Simulation summary

| Formula | Symmetry | Case | experimental value | Functional | Calculated minimum direct band gap [eV] |
|---|---|---|---|---|---|
| TiWO5 | Pmn21 | (100) surface, 5.7 Å film | - | LDA | 2.352 |
| rocksalt GaN | - | (0 0 1)-oriented surface, 10.7 Å film | bulk GaN (wurtzite, P63mc): band gap 3.45 eV (298 K) | r²SCAN+D3(BJ) | 1.883 |
| A-type Lu2O3 | P-3m1 | - | Lu2O3 (Ia-3): band gap 5.5 eV (optical edge) | r²SCAN | 4.751 |
| α-PbO2-type SnO2 | Pbcn | (100) surface, 9.6 Å film | SnO2 (Pbcn): band gap 3.79 eV (film, (100) face, optical transmittance) | HSE06@PBE | 2.595 |
| zinc-blende GaP | F-43m | (110) surface, 21.1 Å film | bulk GaP (F-43m): smallest direct gap 2.78 eV (E0 end point of the alloy series) | HSE06@PBE | 2.380 |
| InAlAs2 | P3m1 | (11-20) surface, 6.2 Å film | - | r²SCAN | 1.540 |
| chalcopyrite AgGaSe$_2$ | - | (1 1 0)-oriented surface, 6.3 Å film | bulk AgGaSe2 (I-42d): band gap 1.83 eV | HSE06@PBE | 2.449 |
| molybdite (MoO$_3$) | - | atomically thin sheet, 2 layers | MoO3 (orthorhombic alpha-MoO3, Pnma): smallest direct gap 3.2 eV (nanostructure, diffuse reflectance spectroscopy) | HSE06@PBE | 4.177 |
| indium gallium sulfide (InGaS$_2$) | P6$_3$mc | atomically thin sheet, 3 layers | - | PBE+D3(BJ) | 1.209 |
| In3PAsSb | P3m1 | (11-20) surface, 8.7 Å film | - | PBE+D3(BJ) | 0.927 |
| cadmium zinc chloride (CdZnCl$_4$) | C2/m | atomically thin sheet, 2 layers | - | HSE06@PBE | 5.319 |
| In$_2$PBr | Pmn2$_1$ | (1 0 0)-oriented surface, 8.3 Å film | - | RPBE | 1.000 |
| cadmium tin oxide (Cd$_2$SnO$_4$) | - | (010)-oriented slab, about 10 Å thick, with Zn for the outermost Cd | - | GGA-PBEsol | 1.027 |
| lithium aluminum sulfide (LiAlS$_2$) | R3m | (11$\bar{2}$0)-oriented surface, 9.5 Å film | - | PBE+D4 | 2.345 |
| 4H-ZnS | - | - | band gap 3.85 eV (4H) | GGA-PBEsol | 2.121 |
| gallium aluminum oxide (GaAlO$_3$) | R3c | (11$\bar{2}$0)-oriented surface, 7.3 Å film | GaAlO3 (alloy, R-3c): band gap 6.45 eV (film, XPS energy-loss onset) | GGA-PBE | 2.249 |
| La$_2$O$_2$Te | I4/mmm | (1 0 1)-oriented surface, 7.9 Å film | - | HSE | 2.092 |
| SnGeO$_4$ | Cmmm | (1 0 0)-oriented surface, 9.7 Å film | - | RPBE | 0.628 |
| BaZn2P2 | I4/mmm | (100) surface, 4.0 Å film | - | GGA-PBEsol | 1.189 |
| Cd$_3$SSe$_2$ | I$\bar{4}$m2 | - | - | HSE06@PBE | 1.491 |
| tetragonal InGaAl2N4 (100) | I-4, #82 | 11.4 Å film | - | HSEsol | 1.244 |
| Zn$_2$STe | P3m1 | - | - | HSE | 1.295 |
| rocksalt PbTe | Fm$\bar{3}$m | - | smallest direct gap 0.32 eV (rocksalt, 300 K) | HSE | 1.203 |
| Ga$_2$TeSe | R3m | - | GaTe0.5Se0.5 (alloy, monoclinic, C2/m): band gap 1.8 eV (nanostructure, photoluminescence) | PBE+D3(BJ) | 0.308 |
| Al$_3$BiAsSb | P3m1 | (11$\bar{2}$0)-oriented surface, 8.6 Å film | - | HSE | 1.667 |
| β-GaSe | - | atomically thin sheet, 1 layer | bulk GaSe (P63/mmc): smallest direct gap 1.97 eV (powder, diffuse reflectance) | HSE06+D3(BJ) | 3.056 |
| indium nitride (InN) | - | (10$\bar{1}$0)-oriented surface, 6.1 Å film | bulk InN (wurtzite, P63mc): band gap 0.69 eV (298 K) | GGA-PBE | 0.671 |
| KAgO2 | P21/c | (010) surface, 7.4 Å film | - | HSE06@PBE | 1.590 |
| NaLiAl2Se4 | C2221 | (100) surface, 9.1 Å film | - | HSE06@PBE | 2.119 |
| zinc-blende AlP | F-43m | (110) surface, 9.7 Å film | bulk AlP (zincblende, F-43m): smallest direct gap 3.62 eV (298 K) | HSE | 1.992 |
| 2H-SnS2 | P-3m1 | sheet, 4 layers | bulk SnS2 (CdI2 type, P-3m1): smallest direct gap 2.88 eV (single crystal, forbidden direct transitions, optical absorption) | PBE+D3 | 1.691 |
| TiSi$_3$C$_4$ | P3m1 | (11$\bar{2}$0)-oriented surface, 7.8 Å film | - | HSE | 1.636 |